Calculated properties

Crystal & Space group & System & Functional & Result & observed \\
\hline
Nb$_3$AlC & Cmcm & (1 5 0) slab & PBEsol & surface energy 2.6 J/m² & - \\
BaCa$_2$MgSi$_2$O$_8$ & P$\bar{3}$ & - & r²SCAN & volume 12 Å³ per atom & volume = 12.38 Å³/atom (diffraction) \\
Heusler CuAuZn$_2$ & Fm$\bar{3}$m & - & r²SCAN & density 11.48 g/cm³; energy above competing phases 15 meV/atom; cohesive energy 2.70 eV/atom; states at Fermi level 0.23 per eV per atom & - \\
BaLa2In2O7 & P42/mnm & - & HSE06 & computed band gap 4.1 eV & - \\